HgZnSeTe (space group #160), -1.2% (0001) biaxial strain by PET-OMAD-S+D3(BJ) (machine-learned potential) (remark: without LO-TO splitting) => highest-frequency Γ mode without LO–TO splitting 222 cm^-1
1T-SnSe2 (space group P-3m1), -0.5% biaxial strain in the (0001) plane by MACE-MPA-0+D3(BJ) (machine-learned potential) (remark: without LO-TO splitting) => highest-frequency Γ mode without LO–TO splitting 215 cm^-1
MgZnAsF (space group #156) by SevenNet-0 (machine-learned potential) (remark: without LO-TO splitting) => highest-frequency Γ mode without LO–TO splitting 287 cm^-1
zinc-blende boron phosphide, [111] axis strained uniaxially by -3% by DFT (PBEsol) (remark: without LO-TO splitting) => highest-frequency Γ mode without LO–TO splitting 851 cm^-1 [expt.: unstrained BP (zinc blende, F-43m): highest zone-centre phonon 794 cm⁻¹ (300 K, Raman scattering)]
PbSn4S5 (lead tin sulfide) (space group #139) by PET-OMAD-S (machine-learned potential) (remark: without LO-TO splitting) => highest-frequency Γ mode without LO–TO splitting 206 cm^-1
TiHfCN (space group #123), under uniaxial strain of +1.6% in the [001] direction, other dimensions fixed by DFT (r2SCAN) (remark: without LO-TO splitting) => highest-frequency Γ mode without LO–TO splitting 600 cm^-1
Mn4HgPb intermetallic (space group #187) by MACE-MPA-0 (machine-learned potential) (remark: not the ground state; without LO-TO splitting) => highest-frequency Γ mode without LO–TO splitting 186 cm^-1
Sr3Ru2S7 (strontium ruthenium sulfide) (space group #12) by PET-OMat-S (machine-learned potential) (remark: without LO-TO splitting) => highest-frequency Γ mode without LO–TO splitting 385 cm^-1
Mn2PdAu intermetallic (space group #225) by DFT (LDA) (remark: not the ground state; without LO-TO splitting) => highest-frequency Γ mode without LO–TO splitting 203 cm^-1
rock-salt RbCl (space group Fm-3m), at 1 GPa by DFT (PBE) (remark: without LO-TO splitting) => highest-frequency Γ mode without LO–TO splitting 119 cm^-1 [expt.: RbCl (Fm-3m): highest zone-centre phonon 118 cm⁻¹ (film, far-infrared transmission)]
cristobalite-type AlPO4 (space group I-4) by DFT (PBE) (remark: without LO-TO splitting) => highest-frequency Γ mode without LO–TO splitting 1082 cm^-1
B1 rubidium fluoride by RPBE+D3 (remark: without LO-TO splitting) => highest-frequency Γ mode without LO–TO splitting 138 cm^-1 [expt.: highest zone-centre phonon 156 cm⁻¹ (far-infrared reflection)]